With WC, we obtain for ordered Si$_{0.5}$Sn$_{0.5}$ (P6$_3$mc) a V/N of 26.9 A^3/atom.
Calculations on Ba3ZrSn2O9 (P4/mmm) (+1.2% biaxial strain in the (001) plane) with SevenNet-0 (machine-learned potential) yield a V/N of 15.2 A^3/atom.
Calculations on NiHI (P6$_3$/mmc) with DFT-PBE yield a V/N of 18.1 A^3/atom.
With PET-OMat-S (machine-learned potential), we obtain for K$_2$AgSbCl$_6$ (Fm$\bar{3}$m) (4 GPa) a V/N of 27.3 A^3/atom.
Calculations on Ta2CN (P-6m2) (+1.2% uniaxial strain along [0001]) with SevenNet-0 (machine-learned potential) yield a V/N of 11.4 A^3/atom.
With MACE-MPA-0 (machine-learned potential), we obtain for ordered Sc$_{0.5}$Al$_{0.5}$N (I4$_1$/amd) a V/N of 10.0 A^3/atom.
With PBE+D3(BJ), we obtain for orthorhombic AuScH4 (Cmmm, orthorhombic) a V/N of 9.2 A^3/atom.
With DFT-PBEsol, we obtain for SnZn$_3$O$_4$ (P3m1) (8 GPa) a V/N of 12.4 A^3/atom.
Calculations on SrCaSn2O6 (Fm-3m) with DFT-PBEsol yield a V/N of 13.2 A^3/atom.
With DFT (r2SCAN), we obtain for ordered ZnTe$_{0.5}$S$_{0.5}$ (P$\bar{4}$m2) a V/N of 23.9 A^3/atom.
With DFT-PBEsol, we obtain for half-Heusler ScNiBi (biaxial ε$_∥$ = -2.4%, (001) plane) a V/N of 18.9 A^3/atom.
Calculations on ordered Si$_{0.5}$Ge$_{0.5}$ (R$\bar{3}$m) (biaxial ε$_∥$ = +3%, (10$\bar{1}$0) plane) with Tersoff (force field) yield a V/N of 22.2 A^3/atom.
Calculations on Ru$_4$Fe$_2$AlB$_2$ (P4/mmm) with DFT-PBE yield a V/N of 11.6 A^3/atom.
Calculations on ordered SrZr$_{0.5}$Ti$_{0.5}$O$_3$ (Fm$\bar{3}$m) with DFT-PBEsol yield a V/N of 12.9 A^3/atom.
Calculations on ordered InTe$_{0.5}$Se$_{0.25}$S$_{0.25}$ (P3m1) (ordered, space group P3m1, 0% unlike pairs) with MACE-MPA-0+D3(BJ) (machine-learned potential) yield a V/N of 31.8 A^3/atom.
When unstrained In2S3 (I41/amd) is measured, the volume is 23.49 Å³/atom (293 K, diffraction). With MACE-MPA-0+D3(BJ) (machine-learned potential), we obtain for beta-indium sulfide (biaxial ε$_∥$ = -1%, (001) plane) a V/N of 23.5 A^3/atom.
Calculations on Hf3ZrSe8 (P-42m) with SevenNet-0+D3(BJ) (machine-learned potential) yield a V/N of 22.9 A^3/atom.
Calculations on CaMgHfGe2 (Cmmm) with MACE-MPA-0 (machine-learned potential) yield a V/N of 20.9 A^3/atom.
Experiment gives MgF2 (P42/mnm) a volume of 10.88 Å³/atom (diffraction). With DFT-PBEsol, we obtain for rutile magnesium fluoride (P4$_2$/mnm) a V/N of 11.0 A^3/atom.
With PBE+D3(BJ), we obtain for ordered In$_{0.25}$Ga$_{0.75}$Se$_{0.25}$S$_{0.75}$ (P3m1) (uniaxially strained by -3% along [0001]) a V/N of 22.9 A^3/atom.
Calculations on Ge2Sb2Se5 (Cm) (+0.8% biaxial strain in the (010) plane) with DFT (r2SCAN) yield a V/N of 27.1 A^3/atom.
With PBE+D3(BJ), we obtain for HgSCl (P2$_1$/m) a V/N of 25.1 A^3/atom.
Measurements on unstrained Nb3Sb (Pm-3n) find a volume of 18.24 Å³/atom (diffraction). Calculations on Nb$_3$Sb (Pm$\bar{3}$n) (biaxial ε$_∥$ = +2%, (111) plane) with rev-vdW-DF2 yield a V/N of 18.8 A^3/atom.
With DFT-PBE, we obtain for Si$_6$C$_5$Ge (Cm) (biaxial ε$_∥$ = +1%, (001) plane) a V/N of 12.1 A^3/atom.